ordered Hf0.25Zr0.5Ti0.25O2 in Fmm2, Cl atom occupying an O lattice site (4-fold site), 1 in 16 | r2SCAN | net μ_spin per cell: 1 μ_B | largest single-site spin moment (m_max): 0.853 μ_B
InBPSb in R3m | r2SCAN | a-axis lattice constant: 3.929 Å | length of lattice vector c: 19.68 Å
MoHfN2 (11-20) surface in P-6m2, 6.0 Å film | PBEsol | D(E) averaged from about 0.2 eV below to about 0.2 eV above EF: 0.897 states/eV per atom
AlGa2PAs2 (010) surface in Imm2, 18.0 Å film | PBE | E_surf: 0.55 J m-2
CrMoS2Se2 in P3m1 | PBE+D3(BJ) | Voigt–Reuss–Hill shear modulus: 31.12 GPa | E_VRH: 78.31 GPa | elastic modulus C11: 192.9 GPa | elastic modulus C12: 49.03 GPa | elastic modulus C13: 22.08 GPa
Ti4CN3 in Pmmm | PBE | D(E) averaged from about 0.4 eV below to about 0.4 eV above EF: 0.367 states/eV per atom
WCrTi2C4 in R-3m | PET-OMat-S (machine-learned potential) | bulk elastic modulus: 256 GPa
TiHf2S6 in C2/m, isolated sheet, 1 layer | LDA | cleavage energy: 0.28 J m-2
WK2O4 in C2/m, neutral K-site vacancy (site 2 of 2), 28-atom cell | r2SCAN+D3(BJ) | calculated widest gap in the density of states around EF: 5.221 eV | calculated energy of the lowest unoccupied state relative to the highest occupied state: 0.000 eV
ordered W0.5Mo0.5Te2 in Pmma | vdW-DF | electron band mass: 0.68 mₑ
CSi7 in Pmm2, In atom occupying a C lattice site, 1 in 4 | AM05 (remark: doubtful: it includes the strain energy of another functional's geometry) | ΔE_sub: 0.16 eV
In4Al2SbAs4P in P1 | SevenNet-0 (machine-learned potential) | atomic volume: 27.9 Å³ per atom
RuMnP2 in P21/m | PBE (remark: doubtful: it includes the strain energy of another functional's geometry) | formation energy per atom: -0.57 eV per atom
Cu2YGe2 (100) surface in I4/mmm, 4.0 Å film | PBEsol | E_vac − EF: 4.27 eV
MnFe2Ni9 in P-3m1, (0001) surface, 18.2 Å film | PBEsol | E_surf: 2.45 J m-2
InSe in R3m | LAK | calculated min. direct gap: 1.101 eV [expt.: smallest direct gap 1.35 eV (rhombohedral)]
FePtPd2Ni4 in Pmm2, under -0.5% of biaxial strain in the (010) plane ({100} on the underlying tetragonal axes) | PBEsol | a-axis lattice constant: 3.675 Å | cell length b: 3.733 Å | length of lattice vector c: 7.124 Å
Sb2Te3 in R-3m | PET-OMat-S+D3(BJ) (machine-learned potential) | atomic volume: 31.9 Å³ per atom [expt.: volume 31.97 Å³/atom (302 K, diffraction)]
K2PtCl4 in P4/mmm, neutral K vacancy, 28-atom cell, from the pure elements | PBEsol | defect formation enthalpy ΔHf: 4.13 eV
rocksalt TaC in Fm-3m | PBE | D(E) averaged from about 0.2 eV below to about 0.2 eV above EF: 0.308 states/eV per atom | mean magnitude of the group velocity on the Fermi surface: 9.843 10⁵ m/s
C16 CuAl2 (101) surface, 9.5 Å film | WC (remark: doubtful: it includes the strain energy of another functional's geometry) | E_surf: 1.30 J m-2
Si3H, isolated sheet, with Br for the outermost H | HSE06 | electron affinity (EA): 4.33 eV
rock-salt BaO in Fm-3m | AM05 | atomic volume: 21.2 Å³ per atom
Hf2ZrPb3O9 in Amm2 | MACE-MPA-0+D3(BJ) (machine-learned potential) | formation energy per atom: -2.74 eV per atom
Sc2Ta2GaAs in F222, neutral Sc-on-Ga antisite, 36-atom cell, from the pure elements | PBE | defect formation enthalpy ΔHf: 2.48 eV
PaSO (110) surface in F-43m, 4.2 Å film | r2SCAN | D(E) averaged from about 0.2 eV below to about 0.2 eV above EF: 1.704 states/eV per atom
clinopyroxene MgGeO3 in C2/c, (001) surface, 5.1 Å film | PBE | E_surf: 1.04 J m-2
Ga4YTb in P6/mmm | PBEsol | largest single-site spin moment (m_max): 5.900 μ_B
Zr2CoNi3Si4 in C222 | LDA (remark: doubtful: it includes the strain energy of another functional's geometry) | formation energy per atom: -0.90 eV per atom
wurtzite GaSb in P63mc, (11-20) surface, 10.8 Å film | r2SCAN+D4 | electron affinity (EA): 3.79 eV [expt.: GaSb (F-43m): electron affinity 4.06 eV (approximate value)]
AgTa (001) surface in P4/nmm, 6.0 Å film | PBEsol | D(E) averaged from about 0.2 eV below to about 0.2 eV above EF: 2.061 states/eV per atom
CuAgBaO2 in C2/c | MACE-MPA-0 (machine-learned potential) | formation energy per atom: -1.34 eV per atom